r²SCAN run on orthorhombic Ca₂AgGeSi₂ (Fmmm, orthorhombic) finished: Bader volume averaged over Ca sites = 14.4 Å^3, Bader volume averaged over Ag sites = 26.0 Å^3, Bader volume averaged over Ge sites = 27.6 Å^3, Bader volume averaged over Si sites = 24.4 Å^3
r²SCAN run on monoclinic CaGeIrO₅ (C2/c, monoclinic) (remark: elastically unstable) finished: single-crystal elastic constant C11 = 188 GPa, single-crystal elastic constant C12 = 85.0 GPa, single-crystal elastic constant C13 = 49.2 GPa, single-crystal elastic constant C22 = 283 GPa, single-crystal elastic constant C23 = 88.0 GPa, single-crystal elastic constant C33 = 202 GPa
r2SCAN+rVV10 shifted to the HSE06 gap run on monoclinic Sr(NH₃)₂Br₂ (C2/m, monoclinic) finished: real part of the refractive index at 589 nm with the electric field 48° off the a axis = 1.57, index of refraction along b at a wavelength of 589 nm = 1.62, n(589 nm) at 41° from c = 1.64
r2SCAN+U+rVV10 run on Fe(NO3)3·5H2O (P-1) finished: average volume per atom = 8.9 Å³/atom [measured: volume 9.26 Å³/atom (100 K, diffraction)]